First-principles data

Within DFT-PBEsol, the (001) surface of rock-salt BaSe (space group Fm-3m) (13.1 Å thick) is found to have a calculated direct band gap of 1.750 eV. As measured, bulk BaSe (NaCl type, Fm-3m) has a smallest direct gap of 3.66 eV (single crystal, 2 K, direct gap at X point).
Within DFT-PBE, Ag3PS4 (space group Pmn21) is found to have a calculated direct band gap of 1.122 eV. When it is measured, the band gap is 2.43 eV (powder, diffuse reflectance).
Within HSE06@PBE, the (010) surface of beta-NaFeO2-type LiInSe2 (8.4 Å thick) is found to have a calculated direct band gap of 2.793 eV. In the lab, bulk LiInSe2 (orthorhombic, Pna21) shows a band gap of 2.86 eV (direct).
The (0001) surface of GeS2 (space group P3221) (9.2 Å film) was studied in DFT-r2SCAN, where its calculated direct band gap equals 1.792 eV.
The (100) surface of ordered K0.8Na0.2Cl (space group C2/m) (6.4 Å thick) was studied in DFT-HSE06, where its calculated direct band gap equals 4.142 eV.
Within DFT-PBEsol, SiGeO4 (space group Cmmm) is found to have a calculated direct band gap of 2.588 eV.
Within HSE06@PBE, a sheet of InGaSe2 (space group C2/m) (2 layers) is found to have a calculated direct band gap of 1.720 eV.
A (11-20) film of Bi1 Cs1 F6 (roughly 8 Å in thickness, outermost F sites occupied by Br) was studied in HSE06@PBE, where its calculated direct band gap equals 3.119 eV.
A sheet of ordered In0.5Ga0.5S0.5Se0.5 (space group P3m1) (3-layer slab) was studied in optB88-vdW, where its calculated direct band gap equals 1.014 eV.
The (001) surface of rutile HfO2 (11.2 Å thick) was studied in HSE06@PBE, where its calculated direct band gap equals 5.114 eV. In the lab, bulk HfO2 (phase not stated) shows a smallest direct gap of 5.9 eV.
ordered Sc0.5Ga0.5N (space group R-3m) was studied in DFT-HSE06, where its calculated direct band gap equals 4.306 eV.
Within HSE06+D3(BJ), Ga5PAs4 (space group R3m) is found to have a calculated direct band gap of 1.251 eV. When GaP0.2As0.8 (alloy, F-43m) is measured, the band gap is 1.67 eV (polycrystal, 1e+17 carriers per cm³, 300 K, direct, electroreflectance).